1. inverse perovskite AuK3O: MACE-MPA-0 (machine-learned potential) mean atomic volume 29.3 Å3/atom [experimental value: volume 28.78 Å³/atom (diffraction)]
2. GeSiO3 (R-3): rev-vdW-DF2 mean atomic volume 12.4 Å3/atom
3. monoclinic AsLi6O8P (Pm): PBE mean atomic volume 10.4 Å3/atom
4. monoclinic CGe4Sn (Cm): AM05 mean atomic volume 21.2 Å3/atom
5. 2H-CdI2 (P-3m1): PBEsol+D3(BJ) mean atomic volume 33.1 Å3/atom [experimental value: CdI2 (P3m1): volume 35.45 Å³/atom (diffraction)]
6. In2Ga4P2SbAs3 (P1): PET-OMAD-S (machine-learned potential) mean atomic volume 24.4 Å3/atom
7. CsCl-type ClK: r²SCAN+D4 mean atomic volume 26.4 Å3/atom [experimental value: ClK (Fm-3m): volume 31.08 Å³/atom (298 K, diffraction)]
8. luzonite-type InGa3P4 (P-43m): GFN1-xTB (tight binding) mean atomic volume 23.1 Å3/atom
9. Zr2GeSiO8 (I-4): AM05 mean atomic volume 10.2 Å3/atom
10. orthorhombic AlInN3Sc (Imm2): PET-MAD-S 1.6 (machine-learned potential) mean atomic volume 10.7 Å3/atom
11. cubic BaSnO3 (Pm-3m): SevenNet-l3i5 (machine-learned potential) mean atomic volume 14.7 Å3/atom [experimental value: volume 13.87 Å³/atom (diffraction)]
12. InGa2Al3P6 (Cm): PBEsol mean atomic volume 21.1 Å3/atom